(H₃O)PbFe₅(HSO₄)₆(SO₄)₆ (P1) by r2SCAN+U+rVV10 => calculated direct gap Eg^dir 2.11 eV
BaO₂ (Pa-3) by r2SCAN+rVV10 => calculated direct gap Eg^dir 3.02 eV
Ca₄SnAs₄ (P2₁) by r2SCAN => calculated direct gap Eg^dir 0.99 eV
BaLaAsO (P2₁/c) by HSE06+D3 => calculated direct gap Eg^dir 1.85 eV, calculated Eg (with SOC) 1.73 eV, crystal density 6.00 g/cm3, decomposition energy (negative if stable) 95 meV/atom
GaSi₂As (R3m) by HSE06 => calculated direct gap Eg^dir 1.66 eV
ordered W₀.₅Mo₀.₅S₂ (Pnma) by HSE06 => calculated direct gap Eg^dir 1.78 eV, calculated Eg (with SOC) 1.46 eV [experiment: W0.5Mo0.5S2 (alloy, 2H, P63/mmc): smallest direct gap 1.94 eV (80 K, reflectance spectroscopy); W0.5Mo0.5S2 (alloy, P63/mmc): band gap 1.4 eV (photoluminescence at ambient conditions)]
Sc₂Hf₃N₆ (C2/m) by HSE06 => calculated direct gap Eg^dir 2.14 eV, calculated Eg (with SOC) 1.38 eV
Be₂GeTe₄ (I-42m) by HSE06 => calculated direct gap Eg^dir 1.45 eV, calculated Eg (with SOC) 0.30 eV
Y2Zn6Th2O6S7 (P-4m2) by r2SCAN => calculated direct gap Eg^dir 2.84 eV
CdNi2O4 (I41/amd) by HSE06 => calculated direct gap Eg^dir 2.35 eV, crystal density 6.40 g/cm3
K₂SeCl₄ (I4/mmm) by r2SCAN+rVV10 => calculated direct gap Eg^dir 2.47 eV
Ba₂SrTeO₆ (C2/m) by HSE06 => calculated direct gap Eg^dir 5.50 eV
Ba₅Sb₂O₂ (Cmmm) by r2SCAN => calculated direct gap Eg^dir 0.67 eV
Mg₄FeO₅ (I4/m) by r2SCAN+U => calculated direct gap Eg^dir 3.33 eV
chalcopyrite AgInSe2 (I-42d) by HSE06 => calculated direct gap Eg^dir 0.93 eV, calculated Eg (with SOC) 0.87 eV [experiment: band gap 1.23 eV (approximate), band gap 1.2 eV (chalcopyrite, 298 K)]
V₂Si₄O₁₃ (C2) by r2SCANh => calculated direct gap Eg^dir 3.91 eV, crystal density 2.51 g/cm3, decomposition energy (negative if stable) 59 meV/atom
Sr4Sb2O (I-42d) by HSE06 => calculated direct gap Eg^dir 1.12 eV
La₂LuMgSi₂O₉F (P1) by HSE06 => calculated direct gap Eg^dir 6.62 eV
rhombohedral In₂O₃ by HSE06 => calculated direct gap Eg^dir 2.78 eV, calculated Eg (with SOC) 2.78 eV, crystal density 7.27 g/cm3, decomposition energy (negative if stable) 26 meV/atom [experiment: optical gap 3.7 eV (corundum (α)), density 7.311 g/cm³ (hexagonal); In2O3 (bixbyite, Ia-3): optical gap 3.71 eV]
BiBS₃ (R-3) by HSE06 => calculated direct gap Eg^dir 1.90 eV, calculated Eg (with SOC) 1.30 eV
BeAs2O6 (C2) by HSE06 => calculated direct gap Eg^dir 5.29 eV, calculated Eg (with SOC) 5.25 eV
PbS₂ (Pa-3) by HSE06 => calculated direct gap Eg^dir 1.83 eV
portlandite (Ca(OH)₂) by HSE06 => calculated direct gap Eg^dir 6.13 eV
Sr₁₀AgO₂(PO₄)₆ (P-3) by HSE06 => calculated direct gap Eg^dir 1.46 eV